DFT results

BaS3 (P-421m) was studied in r2SCAN+rVV10, where its bulk elastic modulus equals 42 GPa.

SrPt4Ge2 (P42/mnm, no. 136) was studied in DFT (r2SCAN), where its bulk elastic modulus equals 159 GPa.

chalcopyrite silver gallium ditelluride was studied in HSEsol, where its formation enthalpy equals -0.37 eV/atom. As measured, AgGaTe2 (I-42d) has a formation enthalpy of -0.3633 eV/atom.

Mn2CoAl (F-43m, no. 216) was studied in DFT (r2SCAN), where its volume per atom equals 12.4 A^3/atom.

Within DFT (r2SCAN), the (001) surface of Rb4HgS3 (Cc) (remark: may be polar) is found to have a surface energy of 0.30 J m-2.

Within DFT (r2SCAN), KNi2S2(101) (I4/mmm, no. 139) is found to have a surface energy of 0.45 J m-2.

Within DFT (r2SCAN), Sc4Pt7Ga6 (Im-3m, no. 229) is found to have a magnetic moment of 0.00 μB/atom.

TlTmTe2 (R-3m) was studied in HSE06+D3, where its HSE06 bulk modulus equals 39 GPa, its shear modulus (HSE06) equals 25 GPa, its modulus of elasticity (HSE06) equals 61 GPa, its mean acoustic wave velocity equals 1.929 km/s and its G_min equals 14.3 GPa.

Within r2SCAN+U, Li5Mn3Ti2O10 (P-1) is found to have a bulk elastic modulus of 121 GPa.

scheelite-type ScVO4 (I41/a) was studied in DFT (r2SCAN), where its volume per atom equals 10.4 A^3/atom. Measurements on ScVO4 (I41/amd) find a volume of 11.79 Å³/atom (296 K, diffraction).

Within hybrid DFT (HSE06), CaGeTe2 (Pm, no. 6) is found to have a HSE06 bulk modulus of 32 GPa, a shear modulus (HSE06) of 18 GPa and a modulus of elasticity (HSE06) of 46 GPa.

Within DFT (r2SCAN), Zn4O3S (Pmn21, no. 31) is found to have a formation enthalpy of -1.43 eV/atom.

BeTe (F-43m) was studied in hybrid DFT (HSE06), where its HSE06 bulk modulus equals 60.2 GPa, its shear modulus (HSE06) equals 44 GPa and its modulus of elasticity (HSE06) equals 106 GPa. Experimentally, it has a bulk modulus of 66.8 GPa (zinc blende (B3), powder, 300 K).

Within DFT (r2SCAN), Al5As3S3(100) (Pmm2, no. 25) is found to have a surface energy of 0.71 J m-2.

Within DFT (r2SCAN), Mg4HgS5 (R3m, no. 160) is found to have a modulus of elasticity in shear of 19 GPa and an E of 52 GPa.

Within DFT (r2SCAN), Mo2Ni3Ge (R-3m) is found to have a modulus of elasticity in shear of 130 GPa and an E of 333 GPa.

Within DFT (r2SCAN), Ho6Mn23 (Fm-3m) is found to have a volume per atom of 17.6 A^3/atom. Experimentally, Ho6Mn23 (Fm-3m) has a volume of 16.20 Å³/atom (diffraction).

CoZnGa (Pmmm) was studied in DFT (r2SCAN), where its modulus of elasticity in shear equals 66 GPa and its E equals 166 GPa.

Within DFT (r2SCAN), Cd2GeSiP4 (I-4, no. 82) is found to have an ion-clamped dielectric constant (r²SCAN) of 10.15.

Within r2SCAN+rVV10, Hg3Bi4Sb2(110) (C2/m, no. 12) is found to have a surface energy of 0.39 J m-2.

CuSbS (Pnma, no. 62) was studied in DFT (r2SCAN), where its crystal density equals 5.35 g cm⁻³, its signed distance to the hull of all other phases (positive above) equals 39 meV/atom and its cohesive energy per atom equals 3.32 eV/atom.

Within DFT (r2SCAN), C36 ZrFe2 (P63/mmc, no. 194) is found to have a bulk elastic modulus of 134 GPa. Experimentally, ZrFe2 (Fd-3m) has a bulk modulus of 129 GPa (polycrystal, sound velocities).

MgZn7O8 (Cm) was studied in hybrid DFT (HSE06), where its theoretical band-gap energy equals 2.82 eV.

columbite manganese(II) niobate was studied in DFT (r2SCAN), where its formation enthalpy equals -2.76 eV/atom.

Cr3Si-type Ti3Pt was studied in DFT (r2SCAN) (remark: the magnetic order is undecided), where its magnetic moment equals 0.12 μB/atom.

RaSn (Cmcm) was studied in the RPA on formation and cohesion (on r2SCAN's orbitals) (remark: from white Sn), where its RPA formation energy equals -0.70 eV/atom.

Within DFT (r2SCAN), Sc3CO2 (Immm) is found to have a volume per atom of 11.6 A^3/atom.

Within DFT (r2SCAN), LiSrAs(111) (Pnma, no. 62) is found to have a surface energy of 0.78 J m-2.

RbOH (rubidium hydroxide) (Cmc21, no. 36) was studied in DFT (r2SCAN), where its crystal density equals 3.61 g cm⁻³, its signed distance to the hull of all other phases (positive above) equals -194 meV/atom and its cohesive energy per atom equals 3.38 eV/atom. Measurements on RbOH (P21/m) find a density of 3.2 g/cm³ (298 K).

Within DFT (r2SCAN), the (10-14) surface of Ba3ErMn2O9 (P63/mmc) is found to have a surface energy of 1.09 J m-2.

Within a study of an altermagnet's splitting in HSE06 (with r2SCAN's k-mesh correction), GdBiO3 (Pnma, no. 62) (remark: from a coarse k-mesh) is found to have a mean AM spin splitting at the HSE06 level of 0.004 eV.

Al2V4O9 (P-3c1, no. 165) was studied in hybrid DFT (HSE06), where its volume per atom equals 9.5 A^3/atom.